Simulation summary

1. NbO (space group Pm-3m): MS2 volume 12.4 Å³ per atom [measured: volume 12.44 Å³/atom (diffraction)]
2. Li<sub>2</sub>ThGeSeS<sub>3</sub> (space group Pm): PET-MAD-S 1.6 (machine-learned potential) volume 21.6 Å³ per atom
3. YScAu (space group I4mm): HSE06 hybrid DFT volume 24.6 Å³ per atom
4. MgAl<sub>2</sub>Se<sub>4</sub> (space group Cccm): r2SCAN meta-GGA volume 23.7 Å³ per atom
5. LiCrSe<sub>2</sub> (space group R3m): r2SCAN meta-GGA volume 20.1 Å³ per atom
6. Cu<sub>2</sub>P (space group Fm-3m): optB88-vdW volume 14.2 Å³ per atom
7. KMg<sub>4</sub>Sb<sub>3</sub> (space group R-3m): DFT-LDA volume 28.9 Å³ per atom
8. Ga<sub>2</sub>NP (space group R3m), +2% uniaxial strain along [1-100]: PET-MAD-S 1.6 (machine-learned potential) volume 15.8 Å³ per atom
9. CaPt2Sn (space group P4/mmm): DFT (PBEsol) volume 18.6 Å³ per atom
10. Cu2ZrP2 (space group P-3m1), +1.5% uniaxial strain along [0001]: r2SCAN+SOC volume 15.5 Å³ per atom
11. Ti<sub>4</sub>NiAg (space group Cmmm): EAM (force field) (remark: doubtful: it relaxed to a cell whose proportions differ from the given one's by over 8%) volume 16.8 Å³ per atom
12. V<sub>2</sub>MoN<sub>3</sub> (space group R32): DFT-LDA volume 8.8 Å³ per atom
13. YCa2SbO6 (space group R3): DFT (PBEsol) volume 13.4 Å³ per atom
14. bismuth sulfochloride (space group P3m1): vdW-DF3-opt1 volume 27.4 Å³ per atom [measured: BiSCl (Pnma): volume 25.33 Å³/atom (diffraction)]
15. Ta<sub>4</sub>CoSi (space group I422): r2SCAN meta-GGA volume 15.7 Å³ per atom
16. Zr<sub>3</sub>N<sub>2</sub> (space group R-3m), at 4.5 GPa: r2SCAN meta-GGA volume 14.2 Å³ per atom
17. VNiGa (space group I4mm): r2SCAN meta-GGA volume 12.4 Å³ per atom
18. Ta<sub>2</sub>Nb<sub>3</sub>TiC<sub>6</sub> (space group P3m1): DFT (PBEsol) volume 10.8 Å³ per atom
19. InGaN2 (space group R-3m): r2SCAN meta-GGA volume 11.0 Å³ per atom
20. Hg<sub>2</sub>Zn<sub>4</sub>S<sub>3</sub>Se<sub>3</sub> (space group P3m1), +2% uniaxial strain along [0001]: HSE06 hybrid DFT volume 23.7 Å³ per atom
21. MnCu2Al3 (space group Cmmm): DFT (PBEsol) volume 12.6 Å³ per atom
22. MnGa2 (space group P4/mmm): DFT (PBEsol) volume 15.3 Å³ per atom
23. CaLa<sub>2</sub>VO<sub>6</sub> (space group R-3): HSE06 hybrid DFT volume 13.2 Å³ per atom
24. ordered Au<sub>2</sub>Sn<sub>0.5</sub>Si<sub>0.5</sub>S<sub>3</sub> (space group Cm): TM (remark: doubtful: it relaxed to a cell whose proportions differ from the given one's by over 8%) volume 22.9 Å³ per atom